First-principles data

According to PBEsol, rhombohedral ReFe<sub>5</sub>Ni (space group R3m) has a total magnetic moment per atom of 1.18 μB/atom.

According to HSE06, rhombohedral Co<sub>4</sub>Ga<sub>3</sub>Ge (space group R-3m) has a total magnetic moment per atom of 0.40 μB/atom.

At the PBEsol level, orthorhombic Hf<sub>4</sub>Fe<sub>3</sub>Co (space group Pmmm) shows a total magnetic moment per atom of 0.13 μB/atom.

At the PBEsol level, Mn3Fe9NiPd2 (space group Cm) (on the lattice of Mn3Fe9Co2Ni) (remark: doubtful) shows a total magnetic moment per atom of 0.13 μB/atom.

At the LDA level, tetragonal FeCuGa<sub>2</sub> (space group P4/mmm) (uniaxial strain ∥ [001]: -1.2%) (remark: doubtful: it relaxed to a cell whose proportions differ from the given one's by over 8%) shows a total magnetic moment per atom of 0.00 μB/atom.

According to PBEsol, Na3RuF7 (space group Cm) has a total magnetic moment per atom of 0.18 μB/atom.

According to HISS, tetragonal ZnCrSi<sub>4</sub>O<sub>10</sub> (space group P4/ncc) has a total magnetic moment per atom of 0.25 μB/atom.

At the HSEsol level, Ru3RhCo6 (space group P3m1) (+4.5% uniaxial strain along [1-100], other dimensions held) shows a total magnetic moment per atom of 1.53 μB/atom.

According to WC, tetragonal BaLaFeNbO<sub>6</sub> (space group I-4) has a total magnetic moment per atom of 0.40 μB/atom.

At the PBEsol level, cubic Zr<sub>2</sub>Mn<sub>6</sub>B (space group Fm-3m) (magnetic ordering: UUD) (remark: doubtful) shows a total magnetic moment per atom of 0.46 μB/atom.

At the LDA level, trigonal Nb<sub>3</sub>VS<sub>6</sub>Se<sub>2</sub> (space group P3m1) shows a total magnetic moment per atom of 0.07 μB/atom.

According to HSE06, trigonal Cu<sub>2</sub>CoCrO<sub>4</sub> (space group P-3m1) (parallel magnetic moments) has a total magnetic moment per atom of 0.38 μB/atom.

At the PBEsol level, cubic Hf<sub>2</sub>CrMn (space group Fm-3m) (uniaxial strain ∥ [111]: -1%) shows a total magnetic moment per atom of 0.63 μB/atom.

According to TM, orthorhombic FePtNi (space group Amm2) has a total magnetic moment per atom of 1.31 μB/atom.

At the r2SCAN level, tetragonal Sc<sub>2</sub>Co<sub>4</sub>SnGe (space group P4/nmm) shows a total magnetic moment per atom of 0.27 μB/atom.

At the rVV10 level, trigonal SnVS<sub>2</sub>Se<sub>2</sub> (space group P-3m1) shows a total magnetic moment per atom of 0.17 μB/atom.

According to HSE06, fct CoPt (-2.25% equibiaxial strain in (001), other strain components zero) has a total magnetic moment per atom of 1.21 μB/atom. When unstrained CoPt (P4/mmm) is measured, the net moment is 1.2 μB/atom.

According to PBEsol+SOC, AmOCl (space group P4/nmm) (+2.25% uniaxial strain along [110]) has a total magnetic moment per atom of 1.89 μB/atom.

According to PBEsol, tetragonal EuAgSF (space group P4/nmm) has a total magnetic moment per atom of 1.73 μB/atom.

At the r2SCAN level, tetragonal MnFe<sub>5</sub>In<sub>4</sub> (space group P4/mmm) shows a total magnetic moment per atom of 1.39 μB/atom.

According to r2SCAN, tetragonal CrVNbN<sub>3</sub> (space group I4mm) has a total magnetic moment per atom of 0.70 μB/atom.

According to BEEF-vdW, V2MoTe6 (space group P-1) has a total magnetic moment per atom of 0.16 μB/atom.

At the PBEsol level, Li14MnCuO9 (space group P3) (+3% biaxial strain in the (0001) plane, other dimensions held) shows a total magnetic moment per atom of 0.16 μB/atom.

According to r2SCAN, orthorhombic FeCo<sub>2</sub>B (space group Pnma) (+2.4% equibiaxial strain in (010), other strain components zero) has a total magnetic moment per atom of 1.43 μB/atom.